First-principles data

1. SnAs [I4mm]: r²SCAN+rVV10 density of states within about 0.2 eV of the Fermi level 0.248 states/eV per atom, mean Fermi velocity 14.10 10⁵ m/s
2. YbPd2Si, (010)-oriented film, ~10 Å thick, outermost Pd replaced by Au: GAM density of states within about 0.2 eV of the Fermi level 0.404 states/eV per atom
3. Pt2Ni [I4/mmm], (100)-oriented surface, 4.1 Å slab: GGA-PBEsol density of states within about 0.2 eV of the Fermi level 1.829 states/eV per atom, spin polarisation near the Fermi level -52.20 %, largest spin moment on one atom 1.007 μB
4. YRh2B2C [I4/mmm], (100)-oriented surface, 3.7 Å slab: rev-vdW-DF2 density of states within about 0.2 eV of the Fermi level 0.407 states/eV per atom
5. AuSn2Sb [R-3m], (10-10)-oriented surface, 7.3 Å slab: GGA-PBEsol (remark: doubtful) density of states within about 0.2 eV of the Fermi level 0.332 states/eV per atom
6. Se [Pm-3m], (111)-oriented surface, 6.4 Å slab: HSE density of states within about 0.2 eV of the Fermi level 0.468 states/eV per atom
7. AgTlO2 [R-3m]: DFT-LDA density of states within about 0.2 eV of the Fermi level 0.252 states/eV per atom, mean Fermi velocity 2.439 10⁵ m/s
8. Hf4GeC2Bi [P-6m2], (11-20) surface, 5.0 Å film: HSE density of states within about 0.2 eV of the Fermi level 0.440 states/eV per atom
9. Sc4TiSb5 [I4/mmm]: GGA-PBEsol density of states within about 0.2 eV of the Fermi level 0.395 states/eV per atom, shear modulus (Hill average) 38.51 GPa, Young's modulus (Hill average) 98.92 GPa, elastic constant C11 125.6 GPa, elastic constant C12 80.09 GPa, elastic constant C13 23.73 GPa
10. Co2B [I4/mcm]: vdW-DF2 density of states within about 0.2 eV of the Fermi level 1.016 states/eV per atom, spin polarisation near the Fermi level -49.39 %, largest spin moment on one atom 0.964 μB [observed: ordered moment = 0.764 μB (for Co, saturation magnetization)]
11. Ta5Mo2 [I4/mmm], (100) surface, 4.8 Å film: GGA-PBEsol (remark: doubtful) density of states within about 0.2 eV of the Fermi level 1.009 states/eV per atom
12. TiMn2Pt3 [Cmmm], (010)-oriented surface, 17.7 Å slab: r²SCAN (remark: not the ground state; doubtful) density of states within about 0.2 eV of the Fermi level 0.541 states/eV per atom, spin polarisation near the Fermi level -29.95 %, largest spin moment on one atom 4.488 μB
13. MgLa2Y [I-4m2]: OFR2 density of states within about 0.2 eV of the Fermi level 1.465 states/eV per atom, mean Fermi velocity 2.507 10⁵ m/s
14. Bi2AsSe [R-3m], (10-10) surface, 10.6 Å film: HSE density of states within about 0.2 eV of the Fermi level 0.225 states/eV per atom
15. RuIr3Co [C2/m]: r²SCAN density of states within about 0.2 eV of the Fermi level 0.901 states/eV per atom, spin polarisation near the Fermi level -6.86 %, largest spin moment on one atom 2.027 μB
16. Nb2Se3 [P3m1], sheet, 2 layers: HISS density of states within about 0.2 eV of the Fermi level 0.332 states/eV per atom